Simulation summary

Task: estimate the GGA-PBEsol result for a 2D sheet of Bi2BrCl4I (+0.5% biaxial strain in its plane).
Answer: nearest-neighbor distance averaged over all atoms 2.769 Å, height difference Δz between the highest and lowest atoms 3.613 Å, minimum first-shell distance around Bi 2.697 Å and longest Bi–X distance (X = first-shell neighbor) 3.062 Å

Task: estimate the GGA-PBEsol result for Ir2O8TiW (Pm, No. 6) (remark: doubtful: it includes the strain energy of another functional's geometry).
Answer: ΔE_f -1.69 eV/atom

Q: What does DFT-LDA give for BCo (Cmcm, No. 63) (+2.4% uniaxial strain along [100], other dimensions held)?
A: The density of states at the Fermi level is 0.337 states/eV per atom, the ⟨v_F⟩ is 3.293 10⁵ m/s, the strain-induced change in total energy is 5.622 meV per atom and the tension-positive uniaxial stress is 10.28 GPa.

Task: estimate the GGA-PBEsol result for AgIr8La3 (R3m, No. 160) (+1.5% biaxial strain in the (0001) plane).
Answer: electronic density of states near the Fermi level (within about 0.4 eV) 0.778 states/eV per atom, strain-induced change in total energy 8.591 meV per atom and mean in-plane stress σ_∥ (positive = tensile) 4.978 GPa

Q: What does GGA-PBEsol give for ordered NiGe0.5Si0.5 (Pmc2_1, No. 26) (-1.2% biaxial strain in the (001) plane)?
A: The electronic density of states near the Fermi level (within about 0.2 eV) is 0.274 states/eV per atom, the strain-induced change in total energy is 2.348 meV per atom and the mean in-plane stress σ_∥ (positive = tensile) is -2.254 GPa.

Task: estimate the HSE06@PBE result for AlAu6F12Ga (R-3m, No. 166).
Answer: computed band gap 1.06 eV

Task: estimate the PET-OMat-S (machine-learned potential) result for HfO4V (Cmmm, No. 65).
Answer: average volume per atom 11.5 Å³ per atom

Q: What does PET-OMat-S (machine-learned potential) give for Co2RuSi (Fm-3m, No. 225) (remark: without LO-TO splitting)?
A: The top zone-centre optical mode is 256 cm^-1.

Task: estimate the GGA-PBEsol result for CoMnNiPt (Pmmm, No. 47).
Answer: unit cell dimension a 3.588 Å, lattice parameter b 3.609 Å, c 3.667 Å, crystallographic density D_x 12.86 g/cc, nearest-neighbor distance averaged over all atoms 2.544 Å and minimum first-shell distance around Pt 2.544 Å

Q: What does GGA-PBE give for ZrPbS (P4/nmm)?
A: The average volume per atom is 22.6 Å³ per atom.

Q: What does MACE-MPA-0 (machine-learned potential) give for Cd2MoO6Si (Fm-3m, No. 225)?
A: The lowest zone-center optical phonon frequency (negative if imaginary) is -249.2 cm^-1.

Task: estimate the MACE-MPA-0 (machine-learned potential) result for SrCaTi2O6 (I4mm).
Answer: average volume per atom 12.2 Å³ per atom

Q: What does DFT-LDA give for Y2InN3 (P-3m1) (+2% uniaxial strain along [0001])?
A: The unit cell dimension a is 3.366 Å, the c is 16.61 Å, the crystallographic density D_x is 6.823 g/cc, the nearest-neighbor distance averaged over all atoms is 2.380 Å, the minimum first-shell distance around Y is 2.367 Å and the longest Y–X distance (X = first-shell neighbor) is 2.413 Å.

Q: What does LAK give for As2GaIn3Sb2 (P-4m2, No. 115) (remark: doubtful: it includes the strain energy of another functional's geometry)?
A: The ΔE_f is -0.36 eV/atom.

Task: estimate the GFN1-xTB (tight binding) result for NbSe2 (P6_3/mmc, No. 194).
Answer: average volume per atom 17.5 Å³ per atom
Experimentally, it has a volume of 21.44 Å³/atom (diffraction).

Task: estimate the RPBE result for AgCu2Pt (C2/m, No. 12) (on the lattice of PtNiCu2).
Answer: electronic density of states near the Fermi level (within about 0.2 eV) 0.345 states/eV per atom and ⟨v_F⟩ 7.597 10⁵ m/s

Task: estimate the GGA-PBE result for Al2InSb3 (P3m1, No. 156).
Answer: ΔE_f -0.16 eV/atom

Task: estimate the HSE06 hybrid DFT result for AlN3ScY (P3m1, No. 156).
Answer: computed band gap 1.26 eV

Task: estimate the HSE03 result for GeO4Zr (Cmmm, No. 65).
Answer: computed direct band gap 2.824 eV

Task: estimate the HSE06@PBE result for SnSi2Ge3 (Imm2) (-1% uniaxial strain along [010]).
Answer: computed direct band gap 1.113 eV

Q: What does r2SCAN meta-GGA give for CdMg2O5Zn2 (R3m, No. 160) (+1.5% uniaxial strain along [0001])?
A: The average lateral strain is -0.432 %.

Q: What does GW (G₀W₀@PBE) give for GeMgN2 (P3m1, No. 156) (+6.75% shear strain between [1-100] and [0001])?
A: The computed band gap is 1.22 eV.
Measurements on GeMgN2 (Pna21) find a band gap of 4.28 eV (film, optical transmittance).

Q: What does PBE+D3(BJ) give for MgO4Sn3 (Amm2, No. 38)?
A: The ΔE_f is -1.60 eV/atom.

Q: What does r2SCAN meta-GGA give for a sheet of MoSSe?
A: The electron work function is 4.88 eV.

Q: What does GW (G₀W₀@PBE) give for ordered Ge0.25Si0.75 (R3m, No. 160) (-2.4% biaxial strain in the (0001) plane)?
A: The computed direct band gap is 2.086 eV.

Q: What does MS2 give for zinc-blende Si0.5Ge0.5?
A: The average volume per atom is 21.4 Å³ per atom.

Task: estimate the PBEsol+D3(BJ) result for wurtzite InP (P63mc).
Answer: lowest zone-center optical phonon frequency (negative if imaginary) 47.41 cm^-1

Q: What does GGA-PBEsol give for Mg2SiO4 (Fd-3m)?
A: The ε_s is 7.8.
As measured, Mg2SiO4 (forsterite, Pnma) has a static permittivity of 6.2 (at 1 MHz).

Task: estimate the GGA-PBE result for FeO6Pb2Ta (Fm-3m, No. 225) (remark: not the ground state).
Answer: ΔE_f -1.75 eV/atom

Q: What does GGA-PBE give for ordered Hf0.25Ti0.75N (P4/mmm, No. 123)?
A: The average volume per atom is 10.2 Å³ per atom.

Q: What does MACE-MPA-0 (machine-learned potential) give for TiMoSi (F-43m)?
A: The ΔE_f is 0.27 eV/atom.

Q: What does GGA-PBEsol give for B1 HNa (remark: without LO-TO splitting)?
A: The top zone-centre optical mode is 519 cm^-1.
Experiment gives it a highest zone-centre phonon of 500.3 cm⁻¹ (powder, zone-centre TO phonon).